Calculations on neutral Nb_Au in AuNb2Ta3 in P4/mmm (24-atom cell, μi = μi(pure element)) with PBEsol yield a ΔEf of 0.02 eV.

Calculations on GaNiMgSr in R3m with SevenNet-l3i5 (machine-learned potential) (remark: without LO-TO splitting) yield an ω_max(Γ) of 255 cm^-1.

With PET-OMat-S (machine-learned potential), we obtain for Fe7Ni2 in P-3m1 an elastic stiffness coefficient c44 of 56.60 GPa, a νH of 0.319, a polycrystalline P-wave velocity of 5.491 km/s, a vt (polycrystal) of 2.832 km/s and a Debye temperature (elastic) of 418.1 K.

Calculations on the (11-20) facet of MnAgSe2 in P-3m1 (film thickness 3.8 Å) with r2SCAN yield a surface formation energy of 0.26 J m⁻².

With r2SCAN+rVV10, we obtain for neutral Cl_i in PbLa2Cl2 in P-3m1 (30-atom cell, μi = μi(pure element)) a ΔEf of -2.38 eV.

Calculations on a neutral Zn vacancy in Zr4ZnO2 in P21/m (28-atom cell, from the pure elements) with PET-OMat-S (machine-learned potential) yield a ΔEf of 1.30 eV.

Calculations on the (010) facet of ThLi2K2S4 in C2/m (film thickness 6.2 Å) with HISS yield a calculated Eg (direct) of 2.575 eV.

With r2SCAN+rVV10, we obtain for Ru3CoSc4C8 in I-42m a calculated band gap of 0.00 eV.

With HSE06, we obtain for Sr_Nb in A15 PtNb3 (substituted fraction x = 1/24) a near-Fermi-level density of states (DOS, window half-width ≈ 0.4 eV) of 0.693 states/eV per atom.

Calculations on Ag_Rh (site 2 of 3) in Pt4Rh5Ir in P4/mmm (with 20% silver) with SCAN yield a near-Fermi-level density of states (DOS, window half-width ≈ 0.4 eV) of 1.160 states/eV per atom.

With PBEsol, we obtain for Cd_In in InBaO3 in Pm-3m (substituted fraction x = 1/7) a near-Fermi-level density of states (DOS, window half-width ≈ 0.4 eV) of 0.829 states/eV per atom.

With r2SCAN+SOC, we obtain for Al_Ge (site 1 of 5) in Mo3VGe5Si3 in Pm (substituted fraction x = 1/10) (remark: doubtful: it includes the strain energy of another functional's geometry) a substitution energy E_sub of 0.07 eV.

With PBEsol, we obtain for CmPd3 in Pm-3m (remark: not the ground state) a volume of 17.1 Å3/atom.

With PBEsol, we obtain for the (110) facet of cubic CdSe in F-43m (film thickness 10.8 Å) a CBM depth below vacuum of 4.44 eV. Measurements on CdSe (hexagonal, P63mc) find an electron affinity of 4.95 eV.

Calculations on Sb_Sn in Sn2PbK2Se4 in C2/m (substituted fraction x = 1/12) with HSE06 yield a calculated widest gap in the density of states around EF of 0.713 eV and a calculated E_gap (HOMO-LUMO) of 0.000 eV.

Calculations on P_N (site 4 of 6) in AlIn3Sc2N6 in Pmm2 (substituted fraction x = 1/12) with PBEsol yield a substitution energy E_sub of 2.67 eV.

Calculations on the (010) facet of SnPb3S4 in P2_1/m (film thickness 8.3 Å) with r2SCAN+rVV10 yield a surface formation energy of 0.33 J m⁻².

With PBEsol, we obtain for neutral V_Se (next to 3 Cu and 1 Pd) in Cu2PdSe4 in Imma (28-atom cell, μi = μi(pure element)) a ΔEf of 0.96 eV.

Calculations on neutral V_Al in Al2Zn2La in I4/mmm (25-site supercell) with PBEsol yield a mean radial displacement of the defect's first coordination shell (positive outward) of -0.091 Å and a maximum host-atom displacement of 0.132 Å.

With r2SCAN+rVV10, we obtain for ordered Sr0.5Ca0.5Bi3 in P4/mmm (remark: doubtful) a near-Fermi-level density of states (DOS, window half-width ≈ 0.4 eV) of 0.518 states/eV per atom.

Calculations on a slab cut parallel to the (100) plane of SnFr2I4 (about 12 Å thick, orientation given in the ordered crystal's axes, with chlorine in place of the outermost iodine) with HSE06 yield a CBM depth below vacuum of 2.75 eV.

Calculations on a vanadium-on-Mg substitution in orthorhombic MgGeN2 (substituted fraction x = 1/8) with rSCAN yield a calculated widest gap in the density of states around EF of 2.080 eV and a calculated E_gap (HOMO-LUMO) of 0.395 eV. As measured, MgGeN2 (Pna21) has a band gap of 4.28 eV (film, optical transmittance).

With SG4, we obtain for Sc substituting for Hf (8-fold site) in Hf5Ge3 in P63/mcm (1 in 20) a near-Fermi-level density of states (DOS, window half-width ≈ 0.4 eV) of 0.519 states/eV per atom.

Calculations on ordered In0.25Al0.75P0.5Sb0.5 in P3m1 with r2SCAN yield a unit-cell edge length a of 4.183 Å and a lattice constant c of 13.80 Å.

With r2SCAN, we obtain for the (100) facet of RuSrSb2 in P4/nmm (film thickness 4.4 Å) an ionization potential (IP) of 4.25 eV.

With r2SCAN+rVV10, we obtain for Ag5Al4 in I4/mmm a calculated band gap of 0.00 eV.

With HSE06, we obtain for KP in P2_12_12_1 a calculated Eg (direct) of 1.786 eV.

With LDA, we obtain for BiSb3As4Se4 in Cm (remark: doubtful: it includes the strain energy of another functional's geometry) a formation enthalpy of -0.08 eV/atom.

Calculations on Y2SrO4 in Cmcm with HSE06 yield a calculated widest gap in the density of states around EF of 4.699 eV and a calculated E_gap (HOMO-LUMO) of 4.699 eV. Measurements on Y2SrO4 (Pnma) find a band gap of 6.1 eV (vacuum-ultraviolet reflectance).

Calculations on the (110) facet of Zn3Ni2Pd in P4/mmm (film thickness 5.9 Å) with HSE06 (remark: doubtful) yield a work function Φ of 4.38 eV.

Calculations on a (100) film of ScZrIn (about 8 Å thick) with HISS+SOC yield a calculated band gap of 0.00 eV.

Calculations on neutral Zn_Ca (9-fold site) in Zn2Ni2Ca3Sb4 in P-3m1 (33-atom cell, μi = μi(pure element)) with PBEsol yield a ΔEf of 2.36 eV.